First-principles data

Calculations on FeCo8Se4S4 (I4/mmm) with PBE yield a mean atomic volume of 15 Å³/atom.

With PET-OMat-S (machine-learned potential), we obtain for CuNi11Al4 (Pm-3m) a mean atomic volume of 11 Å³/atom.

With PET-OMat-S (machine-learned potential), we obtain for YSc3Al2N6 (Pmm2) a mean atomic volume of 11 Å³/atom.

Calculations on CoNi (R-3m) with PET-OMat-S (machine-learned potential) yield a mean atomic volume of 11 Å³/atom.

Calculations on ordered Al0.5In0.5P0.5As0.25Sb0.25 (Pmm2) with r²SCAN+D3(BJ)-ATM yield a mean atomic volume of 25 Å³/atom.

Calculations on tetragonal Ba122 with SevenNet-l3i5 (machine-learned potential) yield a mean atomic volume of 20 Å³/atom. Experimentally, it has a volume of 20.43 Å³/atom (293 K, diffraction).

Calculations on Rb2PdC2 (P-3m1) with PBE yield a mean atomic volume of 27 Å³/atom. Measurements on Rb2PdC2 (P-3m1) find a volume of 26.30 Å³/atom (diffraction).

With PBE, we obtain for ordered Sn0.5Si0.5S0.25Se1.75 (P1) a mean atomic volume of 30 Å³/atom.

Calculations on ordered Cd0.5Zn0.5O (P3m1) with r²SCAN+rVV10 yield a mean atomic volume of 14 Å³/atom.

Calculations on Co2NiPtSi8 (I4/mmm) with PBEsol yield a mean atomic volume of 13 Å³/atom.

Calculations on Ag2Mg4Ga2Se3S5 (P1) with PBEsol yield a mean atomic volume of 23 Å³/atom.

With r2SCAN, we obtain for NiZnSe2 (R-3m) a mean atomic volume of 17 Å³/atom.

With PBEsol, we obtain for AuCo3Sn4 (P2/m) a mean atomic volume of 18 Å³/atom.

With PET-OMAD-S (machine-learned potential), we obtain for TlGaSeTe (Fmmm) a mean atomic volume of 28 Å³/atom.

With PET-OMAD-S (machine-learned potential), we obtain for O3-sodium cobalt oxide (R-3m) a mean atomic volume of 9 Å³/atom.

Calculations on Sn3WO8 (Immm) with PBEsol yield a mean atomic volume of 12 Å³/atom.